Q: What does MACE-MPA-0 (machine-learned potential) give for AlFeMnW in F-43m?
A: The bulk modulus is 218 GPa.

Task: estimate the PET-OMAD-S (machine-learned potential) result for TiCuPd in P6/mmm.
Answer: bulk modulus 155 GPa

Q: What does r²SCAN give for Sr2AlNbO6 in Fm-3m?
A: The bulk modulus is 186 GPa.

Q: What does r²SCAN give for ZrHfSi in I4/mmm?
A: The bulk modulus is 131 GPa.

Q: What does GGA-PBEsol give for Cd<sub>3</sub>Au<sub>4</sub>Zr<sub>2</sub> in P-3m1?
A: The bulk modulus is 129 GPa.

Q: What does CHGNet 0.3.0 (machine-learned potential) give for CrSeO<sub>6</sub> in P4/mmm?
A: The bulk modulus is 103 GPa.

Q: What does rVV10 give for PbFBr in Cmcm?
A: The bulk modulus is 23 GPa.

Q: What does rev-vdW-DF2 give for rock-salt SnSe in Fm-3m (started as rocksalt)?
A: The bulk modulus is 52 GPa.
When SnSe (Pnma) is measured, the bulk modulus is 31 GPa (isothermal).

Q: What does rVV10 give for C<sub>2</sub>N<sub>2</sub>Se<sub>3</sub> in Pnma?
A: The bulk modulus is 14 GPa.

Q: What does PET-OMat-S (machine-learned potential) give for NbAu4 in I4/m?
A: The bulk modulus is 148 GPa.

Q: What does rev-vdW-DF2 give for PdS<sub>6</sub>Br<sub>2</sub> in P-1?
A: The bulk modulus is 21 GPa.

Task: estimate the GGA-PBEsol result for lithium barium orthosilicate (Li<sub>2</sub>BaSiO<sub>4</sub>) in I-42m (cell parameters taken from Li<sub>2</sub>BaGeO<sub>4</sub>).
Answer: bulk modulus 71 GPa

Task: estimate the GGA-PBEsol result for BiBa in P-6m2.
Answer: bulk modulus 28 GPa

Q: What does PET-MAD-S 1.6 (machine-learned potential) give for Zn<sub>4</sub>BeTe<sub>5</sub> in I-4 (cell parameters taken from BeCd<sub>4</sub>Te<sub>5</sub>)?
A: The bulk modulus is 23 GPa.

Q: What does HSE give for WLiRbO<sub>4</sub> in P6<sub>3</sub> (cell parameters taken from RbLiCrO<sub>4</sub>)?
A: The bulk modulus is 44 GPa.

Task: estimate the PET-OMat-S (machine-learned potential) result for TiGaInScO<sub>6</sub> in R3.
Answer: bulk modulus 160 GPa

Q: What does MACE-MPA-0 (machine-learned potential) give for Ni2Ti3Cu3Al2 in Pm?
A: The bulk modulus is 130 GPa.

Task: estimate the EAM (force field) result for Ag<sub>7</sub>Ni in I4/mmm.
Answer: bulk modulus 111 GPa

Q: What does N12 give for AuCa<sub>2</sub>P in R3m?
A: The bulk modulus is 40 GPa.

Q: What does SevenNet-l3i5 (machine-learned potential) give for Ga<sub>4</sub>NiPt<sub>2</sub>Y in R-3m?
A: The bulk modulus is 120 GPa.

Task: estimate the SevenNet-0 (machine-learned potential) result for Zn<sub>5</sub>PbTe<sub>6</sub> in P3m1.
Answer: bulk modulus 38 GPa

Task: estimate the r²SCAN result for Ni<sub>2</sub>MnNb in I4/mmm.
Answer: bulk modulus 175 GPa

Task: estimate the GGA-PBEsol result for AuPdYb<sub>2</sub>Sb<sub>2</sub> in P-4m2.
Answer: bulk modulus 80 GPa

Q: What does PET-OMat-S (machine-learned potential) give for GeSi<sub>4</sub>C<sub>5</sub> in Cm?
A: The bulk modulus is 198 GPa.

Task: estimate the r²SCAN result for PbBaCl<sub>4</sub> in P4/mmm.
Answer: bulk modulus 37 GPa

Q: What does GGA-PBEsol give for Al<sub>8</sub>Ru<sub>2</sub>Ni<sub>3</sub>Rh<sub>3</sub> in P4mm?
A: The bulk modulus is 199 GPa.

Task: estimate the GGA-PBEsol result for BaLaO<sub>2</sub>Br in I4mm (cell parameters taken from LaPbO<sub>2</sub>Br).
Answer: bulk modulus 55 GPa

Q: What does PET-OMAD-S (machine-learned potential) give for Sc5PdZn4 in P4/mmm?
A: The bulk modulus is 82 GPa.

Task: estimate the HSE result for ZrTiNi2Si2 in P-4m2.
Answer: bulk modulus 167 GPa

Task: estimate the MACE-MPA-0 (machine-learned potential) result for Ga<sub>4</sub>ScY<sub>3</sub>O<sub>12</sub> in Pm (cell parameters taken from Y<sub>3</sub>ScAl<sub>4</sub>O<sub>12</sub>).
Answer: bulk modulus 261 GPa

Task: estimate the PET-OMAD-S (machine-learned potential) result for VZr<sub>4</sub>C<sub>3</sub>N<sub>2</sub> in R-3m.
Answer: bulk modulus 243 GPa

Q: What does Stillinger-Weber (force field) give for Hg3Cd3SSe5 in P3m1?
A: The bulk modulus is 55 GPa.